PtPdGeSi (Pmn21) was studied in DFT (PBEsol), where its unit-cell edge length a equals 3.568 Å, its b equals 5.702 Å, its unit cell dimension c equals 6.049 Å, its mass density equals 10.86 g/cc, its average nearest-neighbor distance equals 2.449 Å and its shortest Pd nearest-neighbour distance equals 2.481 Å.
Within DFT (PBE), Li7VO6 (R3) (remark: doubtful: it includes the strain energy of another functional's geometry) is found to have a heat of formation of -1.97 eV per atom.
Within PBE0@PBE, SrAl2B2O7 (R32) (on the lattice of BaAl2B2O7) is found to have a computed min. direct gap of 6.985 eV.
Within HSE06 hybrid DFT, cubic PbTiO3 is found to have a computed bandgap of 2.75 eV.
GeReS2Se2 (P3m1) (on the lattice of SnReS2Se2) was studied in DFT-LDA, where its net magnetization equals 0.12 μ_B/atom.
Within MACE-MPA-0+D3(BJ) (machine-learned potential), SiCO4 (Cmmm) (at 20 GPa) is found to have a V/N of 7.0 A^3/atom.
Within PET-MAD-S 1.6 (machine-learned potential), BaHfAsBi (R3m) (remark: without LO-TO splitting) is found to have an ω_max(Γ) of 164 cm^-1.
Within DFT-LDA, ordered K0.5Na0.5Br (P-3m1) is found to have a directionally averaged hole effective mass (harmonic mean) of 1.062 m_e.
alpha-quartz SiO2 (P3_221) (+1% biaxial strain in the (0001) plane) was studied in Tersoff (force field), where its V/N equals 13.9 A^3/atom. In experiments on unstrained SiO2 (P3121), the volume is 12.56 Å³/atom (diffraction).
Within DFT (PBEsol), LaH2F (P6/mmm) (-2% uniaxial strain along [11-20]) is found to have a V/N of 16.9 A^3/atom.
ordered Hg0.5Zn0.5Se (P6_3mc) was studied in TASK, where its computed bandgap equals 0.87 eV.
TiSiO4 (F-43m) was studied in MACE-MPA-0 (machine-learned potential), where its VRH shear modulus G equals 26.73 GPa, its modulus of elasticity (Hill average) equals 73.94 GPa, its Poisson's ratio (Voigt–Reuss–Hill average) equals 0.383, its longitudinal wave speed c_L in a polycrystal equals 8.711 km/s, its polycrystalline transverse sound velocity equals 3.796 km/s and its Debye temperature from elastic constants equals 463.5 K.